Computed values

A (11$\bar{2}$0)-oriented surface of CaCdPH [P6$_{3}$mc, no. 186] (8.4 Å thick) was studied in hybrid DFT (HSE06), where its calculated E$_{gap}$ equals 2.31 eV.

A free-standing 2D crystal of ZrSe$_{2}$ [R$\bar{3}$m, no. 166] (1L nanosheet) was studied in N12-SX, where its calculated E$_{gap}$ equals 1.25 eV. In the lab, ZrSe2 (P-3m1) shows a band gap of 1.1 eV (film, doped, 1 layer, 300 K, ARPES).

Within DFT (r2SCAN), a (110)-oriented surface of Sc$_{4}$Ni$_{5}$Zn [P4/mmm, no. 123] (4.4 Å thick) is found to have a calculated E$_{gap}$ of 0.00 eV.

A (010)-oriented surface of CoCu$_{3}$ [C2/m, no. 12] (3.7 Å thick) was studied in hybrid DFT (HSE06), where its calculated E$_{gap}$ equals 0.00 eV.

Within HISS, a (10$\bar{1}$1)-oriented surface of Nb$_{6}$Ru$_{7}$ [R$\bar{3}$m, no. 166] (13.1 Å thick) is found to have a calculated E$_{gap}$ of 0.00 eV.

The (100) surface of Nb2CN [Imm2] (8.9 Å film) was studied in DFT (PBEsol), where its calculated E$_{gap}$ equals 0.00 eV.

Within hybrid DFT (HSE06), MgZrPd2 [Fm-3m] is found to have a calculated E$_{gap}$ of 0.00 eV.

Within hybrid DFT (HSE06), the (10-10) surface of Sc3PtZn3Si2 [P-62m] (16.9 Å film) is found to have a calculated E$_{gap}$ of 0.00 eV.